{"formula": "wurtzite carborundum", "case": "+1.5% isotropic strain within the (10-10) plane", "xc": "PBEsol+D3(BJ)", "volume [Å³/atom]": 10.5, "experiment": "unstrained SiC (P63mc): volume = 10.34 Å³/atom (diffraction)"}
{"formula": "InGa3O6", "sg": "R-3, #148", "case": "12% unlike-species pairs, R-3 ordering", "xc": "GFN1-xTB (tight binding)", "volume [Å³/atom]": 11.1}
{"formula": "BaSrZr2O6", "sg": "Amm2", "case": "+2.4% uniaxial strain along [001]", "xc": "PBEsol", "volume [Å³/atom]": 14.5}
{"formula": "Co3NiSi8", "sg": "C2/m", "case": "-1.2% uniaxial strain along [001]", "xc": "PET-MAD-S 1.6 (machine-learned potential)", "volume [Å³/atom]": 12.5}